Simulation summary

Q: What does r²SCAN give for Nb5CuSn3 (P63/mcm)?
A: The atomic volume is 18.3 A^3/atom.

Q: What does r²SCAN give for Bi$_{2}$CdO$_{5}$ (Pbca)?
A: The atomic volume is 14.9 A^3/atom.

Q: What does r²SCAN give for Ni3Cu13 (Amm2)?
A: The atomic volume is 11.2 A^3/atom.

Q: What does r²SCAN give for NbFeGe (Ima2) (spin polarization neglected)?
A: The atomic volume is 14.0 A^3/atom.

Q: What does r²SCAN give for HgGa4P4Se (R3m)?
A: The atomic volume is 21.7 A^3/atom.

Task: estimate the r²SCAN result for Y$_{5}$Ti$_{3}$N$_{8}$ (R$\bar{3}$m).
Answer: atomic volume 12.4 A^3/atom

Task: estimate the r²SCAN result for BaMg$_{3}$TiN$_{4}$ (P$\bar{1}$).
Answer: atomic volume 14.0 A^3/atom

Task: estimate the r²SCAN result for Cu$_{3}$Ni$_{4}$ZrO$_{12}$ (Im$\bar{3}$).
Answer: atomic volume 9.1 A^3/atom

Task: estimate the r²SCAN result for La$_{2}$O (R$\bar{3}$m).
Answer: atomic volume 26.2 A^3/atom

Task: estimate the vdW-DF3-opt2 result for AuAsS (P2$_{1}$/c).
Answer: atomic volume 22.8 A^3/atom

Q: What does r2SCAN0 give for NaSrP3O9·3H2O (P-1)?
A: The atomic volume is 11.0 A^3/atom.

Task: estimate the r²SCAN result for Y$_{4}$PdGa$_{3}$ (Pmm2).
Answer: atomic volume 23.6 A^3/atom

Task: estimate the r2SCANh result for Ba$_{3}$Ta$_{4}$O$_{12}$ (Im$\bar{3}$m).
Answer: atomic volume 13.8 A^3/atom

Q: What does r²SCAN give for As2O5 (P212121)?
A: The atomic volume is 12.2 A^3/atom.
Experimentally, it has a volume of 12.07 Å³/atom (diffraction).

Task: estimate the r2SCAN+rVV10 result for AgPt$_{2}$Se$_{3}$ (P$\bar{3}$m1).
Answer: atomic volume 20.3 A^3/atom

Q: What does r²SCAN give for Cr$_{5}$SiB$_{2}$ (I4/mcm)?
A: The atomic volume is 10.4 A^3/atom.